HSE gives rhombohedral Mo2Ta2O11 in #166 a calculated band gap of 4.06 eV.
r2SCAN+U gives cubic CoLi2Cl4 in #227 a largest atomic moment of 2.61 μB, a magnetisation of 0.00 T and a lead of parallel spins over the best other order of -2 meV per magnetic atom. As measured, CoLi2Cl4 (Cmmm) has an ordered moment of 2.1 μB (for Co, 1.5 K, zero-field neutron powder diffraction) and a saturation moment per atom of 0.34 μB (powder, in a saturating field, 2.5 K, SQUID magnetisation at 70 kOe).
GGA-PBE gives monoclinic U2BC in #12 a formation energy of -0.25 eV/atom.
GGA-PBEsol predicts that orthorhombic Al5Ni2Ce in #71 has a log10 of the Kondo temperature in K of 1.9, a share of the time for which Ce's 4f shell is empty, in the Kondo model of 4 % and a mean strength of the 4f shell's mixing over the 3 eV below the Fermi level of 95 meV.
GGA-PBE predicts that cubic MoMnRbF6 in #216 has a magnetic moment of 0.22 μB/atom.
r²SCAN gives orthorhombic CdPt3 in #65 a volume of 16.0 Å³/atom.
r²SCAN gives hexagonal LiNaTe in #186 an electronic permittivity by r2SCAN of 4.91.
r2SCAN+D4 gives trigonal TiTeSe in #156 a formation energy of -1.08 eV/atom.
HSE gives monoclinic Nb3Ra2KO10 in #6 a volume of 15.2 Å³/atom.
r2SCAN+U gives orthorhombic FeFrF3 in #40 a formation energy of -2.70 eV/atom.
GGA-PBEsol gives orthorhombic CoYbC2 in #38 an energy to lift an f electron into the empty bands, in the Hubbard-I limit of 5.8 eV.
r²SCAN gives cubic CuAgK2F6 in #225 a density of 4.13 g/cm³ and a cohesive energy of 3.62 eV/atom.
r²SCAN predicts that Cs2KVF6 in Fm-3m has a density of 4.23 g/cm³, an energy above competing phases of -45 meV/atom and a cohesive energy of 4.44 eV/atom. In the lab, it shows a density of 4.2 g/cm³ (elpasolite, powder).
r²SCAN predicts that monoclinic LaCN2Cl in #11 has a calculated band gap of 3.68 eV.
r2SCAN+rVV10 gives rhombohedral EuCaN in #160 (remark: the magnetic order is undecided) a magnetic moment of 0.00 μB/atom.
r2SCAN+rVV10 gives ThCl2F2 in I4/m a shear modulus of 15 GPa and a Young's modulus of 39 GPa.
r²SCAN predicts that rhombohedral AlMn4Mo3 in #166 has a largest atomic moment of 3.27 μB, a magnetisation of 0.82 T, a size of the spin polarisation at Fermi level of 49 % and a lead of parallel spins over the best other order of 42 meV per magnetic atom.
r2SCAN+U gives Y2CrVO8 in F222 (remark: the magnetic order is undecided) a magnetic moment of 0.08 μB/atom.
r2SCAN+rVV10 predicts that K2Pb2TeSe2 in C2/c has a formation energy of -0.86 eV/atom.
r2SCAN+rVV10 gives LiEuF3 in P63/mmc (remark: the magnetic order is undecided) a magnetic moment of 1.40 μB/atom.
r2SCAN+U+rVV10 gives monoclinic CoSr2O3Br in #11 a formation energy of -2.34 eV/atom.
r2SCAN+U predicts that Ni2FeO2(BO3) in Pbam has a calculated band gap of 1.84 eV.
GGA-PBE gives rhombohedral double perovskite BiBa2SbO6 a density of 7.20 g/cm³, an energy above competing phases of -28 meV/atom and a cohesive energy of 4.78 eV/atom.
r²SCAN predicts that cubic RuNiTa2 in #225 has a density of 14.36 g/cm³, a cohesive energy of 6.88 eV/atom and a states at Fermi level of 1.00 per eV per atom.
G₀W₀@r2SCAN, before the exciton gives ilmenite-type ZnTiO3 in R-3 a calculated band gap by G0W0, before the exciton of 5.04 eV.
r²SCAN predicts that trigonal Sn2Zn3Au3Pd4 in #164 (no spin) has a volume of 16.3 Å³/atom.
r2SCAN+D4 gives C2N2SBr2 in P21/m a magnetic moment of 0.00 μB/atom.
GGA-PBE predicts that rhombohedral HfTaO6B in #146 has a calculated least direct gap of 4.21 eV.
r²SCAN predicts that monoclinic IrV5Si2 in #6 has a volume of 12.8 Å³/atom.
r2SCAN+U+rVV10 predicts that cubic VTl6I8 in #225 has a largest atomic moment of 2.73 μB, a magnetisation of 0.00 T and a lead of parallel spins over the best other order of -1 meV per magnetic atom.
r2SCAN+U predicts that tetragonal FeF3 in #127 has a magnetic moment of 0.00 μB/atom.
GGA-PBE predicts that cubic AlOsLiSi in #216 has a formation energy of -0.31 eV/atom.